Computed values

CuFeCl₄ (Cmmm, orthorhombic) by AM05 (remark: doubtful: it relaxed to a cell whose proportions differ from the given one's by over 8%) => D(E) averaged from about 0.2 eV below to about 0.2 eV above EF 0.736 states/eV per atom, spin polarization near the Fermi level -17.65 %, largest on-site spin moment 3.641 μ_B
TaPbSe₂ (P6̄m2, hexagonal), P = 4 GPa by PBEsol => lattice constant a 3.361 Å, c lattice constant 9.219 Å, density 10.05 g/cm^3, mean nearest-neighbour (NN) spacing 2.655 Å, min. Pb–1NN distance 2.940 Å, maximum first-shell Pb–neighbour separation r_max 2.940 Å; vs expt.: TaPbSe2 (alpha phase, hexagonal, P-6m2) at ambient pressure: a = 3.45, c = 9.35 Å (X-ray diffraction)
β-LiAl (Fd3̄m, cubic), +1% equibiaxial strain in (111) by PBEsol => wavenumber of the lowest-lying optical phonon at the Brillouin zone centre (negative if imaginary) 261.5 cm^-1
B33 ZrNi (Cmcm, orthorhombic), P = 10 GPa by PW91 => volume 16 Å^3/atom; vs expt.: ZrNi (Cmcm) at ambient pressure: volume 16.65 Å³/atom (diffraction)
NaFeO2 (R-3m), no spin by WC => calculated bandgap 0.0 eV
MgInAlO₄ (R3m, rhombohedral), +2% [11̄00] uniaxial strain, lateral dimensions fixed by SevenNet-0 (machine-learned potential) => strain energy Es 3.225 meV/atom, σ (uniaxial, tension positive) 4.418 GPa
HfZrCu₂Si₄ (P4mm, tetragonal), -1% equibiaxial strain in (001) by PBE => D(E) averaged from about 0.2 eV below to about 0.2 eV above EF 0.384 states/eV per atom, strain energy Es 2.415 meV/atom, mean biaxial stress (tension positive) -2.506 GPa
MgZn2O3 (Cm) by LDA => calculated minimum direct band gap 1.578 eV; vs expt.: MgZn2O3 (alloy, P63mc): band gap 3.99 eV (film, optical transmission)